First-principles data

DFT-r2SCAN gives Ta₃Ba₂TlO₁₀ (P4/mmm, no. 123) a cell volume per atom of 15.3 Å3/atom. r²SCAN, for the best-conducting or the mean polarisation predicts that BaRhIn2 (Cmcm) has a lowest plasmon resonance energy (max-conductivity or avg. polarization) of 10.73 eV. DFT-r2SCAN predicts that Ag4IBr4Cl (Cm) has a net magnetic moment μ of 0.00 μB/atom. DFT-r2SCAN gives Ti₂NH (R3̄m, no. 166) a formation energy per atom of -1.23 eV per atom. DFT-HSE06 gives TlBr (Cmcm) a calculated minimum vertical gap between the valence and conduction bands of 2.74 eV. Experimentally, TlBr (Pm-3m) has a smallest direct gap of 3.05 eV (optical). DFT-HSE06 gives GaSCl (Pnnm, no. 58) a calculated minimum vertical gap between the valence and conduction bands of 4.13 eV. phonons alone in PBEsol, at 300 K gives Pd2HgZn (I4/mmm) an electron mean free path at 300 K of 30.3 nm. HSE06+D3 gives Sn2P2Se6 (R-3) a calculated minimum vertical gap between the valence and conduction bands of 1.66 eV, a calculated E_g (with SOC) of 1.36 eV, a calculated density of 4.98 g/cm^3 and a decomposition energy (negative if stable) of 52 meV per atom. As measured, Sn2P2Se6 (phase not stated) has a density of 4.99 g/cm³ (monoclinic). As measured, Sn2P2Se6 (Pc) has a band gap of 2.0 eV (77 K). DFT-r2SCAN gives Ni₂La (P6/mmm, no. 191) a formation energy per atom of -0.26 eV per atom. Experiment gives Ni2La (phase not stated) a formation enthalpy of -59.9 kJ/mol. r²SCAN, harmonic predicts that CsCl-type CuZr has a lowest zone-center optical phonon frequency from r2SCAN (imaginary modes shown as negative) of 157 1/cm, a r2SCAN maximum zone-center phonon frequency without the nonanalytic correction of 157 1/cm, a softest cell-doubling zone-boundary phonon in r2SCAN (imaginary frequencies given as negative) of -40 1/cm, a largest imaginary phonon frequency (r2SCAN, given as negative, 0 if none) of -40 1/cm and an ω_max (r2SCAN) of 206 1/cm. DFT-r2SCAN predicts that Tl₂AcBa (P4/mmm, no. 123) has a cell volume per atom of 36.7 Å3/atom. r²SCAN+rVV10 gives Ba3Ge2SiO9 (C2/c) a cell volume per atom of 17.6 Å3/atom.